{"compound": "LiNiMnF6", "space_group": "P42nm", "method": "r2SCAN+U", "net magnetic moment μ [μB per atom]": 0.00}
{"compound": "C₂N₃Na", "space_group": "R32", "method": "r2SCAN", "computed lowest direct bandgap [eV]": 2.93}
{"compound": "AlLiSe₂", "space_group": "Pmc2₁", "method": "HSEsol", "formation energy [eV/atom]": -1.22}
{"compound": "Ge₂Mn₆Sn₄Zr", "space_group": "P6/mmm", "method": "r2SCAN", "largest atomic magnetic moment [Bohr magnetons]": 2.87, "J_s [T]": 0.00, "Fermi-level spin polarization magnitude [%]": 0.0, "lowest energy among non-FM spin configurations, referenced to FM [meV per magnetic atom]": -11}
{"compound": "Ba₂Bi₂OYb₂", "space_group": "I4/mmm", "method": "r2SCAN+rVV10", "formation energy [eV/atom]": -1.79}
{"compound": "ClF₅", "space_group": "I4", "method": "r2SCAN+rVV10", "ρ [g cm⁻³]": 2.76, "energy relative to the most stable decomposition products [meV atom⁻¹]": -198, "cohesion energy [eV/atom]": 1.68}
{"compound": "CaFeO3", "space_group": "Pnma", "method": "HSE06", "HSE06 band gap [eV]": 0.21}
{"compound": "CaIrCd2", "space_group": "Cmcm", "method": "r2SCAN", "K_0 [GPa]": 71}
{"compound": "YOs2", "space_group": "Fd-3m", "method": "r2SCAN", "G [GPa]": 29.6, "tensile modulus [GPa]": 85}
{"compound": "Pt₃Se₄Te₂", "space_group": "P3m1", "method": "a Pourbaix diagram", "mole fraction of constituent elements other than O and H leached or evolved as gas at 0.8 V, pH 1 [%]": 67, "volume ratio of oxygen-containing solid products to the parent phase at pH 1 and 0.8 V": 0.0, "ΔG_pbx (pH 1, 0.8 V) [eV/atom]": 0.34}
{"compound": "BiCdClO₂", "space_group": "Amm2", "method": "r2SCAN+rVV10", "volume [Å3/atom]": 18.8, "lab value": "BiCdClO2 (P21/m): volume = 18.65 Å³/atom (293 K, diffraction)"}
{"compound": "CeMg₄N₄", "space_group": "I4/m", "method": "PBE", "net magnetic moment μ [μB per atom]": 0.00}